First-principles data

[r²SCAN] PdTe5 (P2/m, No. 10): lattice constant a = 5.199 Å, lattice constant b = 4.159 Å, lattice constant c = 8.208 Å, density = 6.964 g/cm³, mean distance to the nearest neighbour = 2.787 Å, β of the conventional cell = 90.00 °
[r2SCAN+D3(BJ)] cinnabar-type HgSe, -1.5% biaxial strain in the (11-20) plane: lattice constant a = 4.280 Å, lattice constant c = 9.660 Å, density = 8.970 g/cm³, mean distance to the nearest neighbour = 2.520 Å, shortest distance from Se to its first shell of neighbours = 2.518 Å, longest distance from Se to its first shell of neighbours = 2.522 Å [lab value: unstrained HgSe (tiemannite, F-43m): density 8.266 g/cm³]
[r²SCAN] CuF3 (P6322): lattice constant a = 4.692 Å, lattice constant c = 4.453 Å, density = 4.716 g/cm³, mean distance to the nearest neighbour = 1.882 Å, shortest distance from F to its first shell of neighbours = 1.882 Å, longest distance from F to its first shell of neighbours = 1.882 Å
[HSE06] PbSe2 (Pa-3, No. 205), +1.2% biaxial strain in the (111) plane: lattice constant a = 7.254 Å, density = 6.356 g/cm³, mean distance to the nearest neighbour = 2.603 Å, shortest distance from Se to its first shell of neighbours = 2.357 Å, longest distance from Se to its first shell of neighbours = 2.360 Å, strain normal to the (111) plane = -1.745 %
[r²SCAN] Hf2MoIn (P4/mmm, No. 123), at 6 GPa: lattice constant a = 3.411 Å, lattice constant c = 6.575 Å, density = 12.32 g/cm³, mean distance to the nearest neighbour = 2.878 Å, shortest distance from Mo to its first shell of neighbours = 2.835 Å, longest distance from Mo to its first shell of neighbours = 2.835 Å
[r²SCAN] Pb8SSe3Te4 (R-3m, No. 166): lattice constant a = 8.954 Å, lattice constant c = 21.89 Å, density = 7.986 g/cm³, mean distance to the nearest neighbour = 3.115 Å
[r²SCAN] beta-SrCN2 (R-3m): lattice constant a = 3.975 Å, lattice constant c = 15.13 Å, density = 3.072 g/cm³, mean distance to the nearest neighbour = 1.582 Å, mean distance from Sr to its 6 nearest neighbours = 2.632 Å [lab value: a = 3.973, c = 15.028 Å (293 K, diffraction)]
[r²SCAN] La2AsSe (P4/mmm, No. 123): lattice constant a = 4.351 Å, lattice constant c = 6.137 Å, density = 6.170 g/cm³, mean distance to the nearest neighbour = 3.068 Å
[GGA-PBEsol] In2GaSb3 (I-4m2, No. 119): lattice constant a = 4.511 Å, lattice constant c = 19.20 Å, density = 5.648 g/cm³, mean distance to the nearest neighbour = 2.746 Å
[r2SCAN+D3(BJ)] In3GaTe2Se2 (Cm, No. 8): lattice constant a = 17.76 Å, lattice constant b = 4.098 Å, lattice constant c = 7.107 Å, density = 5.386 g/cm³, mean distance to the nearest neighbour = 2.639 Å, β of the conventional cell = 99.50 °
[r²SCAN] InGa2NAs2 (Imm2, No. 44): lattice constant a = 3.806 Å, lattice constant b = 3.894 Å, lattice constant c = 16.19 Å, density = 5.786 g/cm³, mean distance to the nearest neighbour = 2.282 Å, shortest distance from N to its first shell of neighbours = 2.116 Å
[r²SCAN] In2Ga3As3Sb2 (R3m, No. 160): lattice constant a = 4.263 Å, lattice constant c = 52.50 Å, density = 5.469 g/cm³, mean distance to the nearest neighbour = 2.555 Å